crystal	symmetry	functional	theoretical smallest direct band-gap energy E<sub>g</sub>,dir [eV]	lab value
Na1 O3 Rb1 Si1	Pc	HSE06	5.69	-
C1 O5 Sb2	Fdd2	r2SCAN	3.97	-
Cl6 Na2 Th1	P-31m	r2SCAN+rVV10	5.17	-
zircon-type ScAsO<sub>4</sub>	-	HSE06	6.03	-
As1 O1 Y1 Zn1	P4/nmm	r2SCAN+rVV10	1.59	band gap = 1.9 eV (optical)
K2 O3 Sn1	Cmc2<sub>1</sub>	r2SCAN	2.92	-
CsSb3Te2	P-3m1	HSE06	0.57	-
Sr2UN3Br	P-6m2	HSE06	2.07	-
F2 K1 Nb1 O2	Cmc2<sub>1</sub>	HSE06	4.44	-
tetragonal TiSnO3	P4mm	HSE06	3.31	-
Ca1 I2	P-3m1	HSE06	5.20	-
BaReN3	R3m	r2SCAN	2.10	-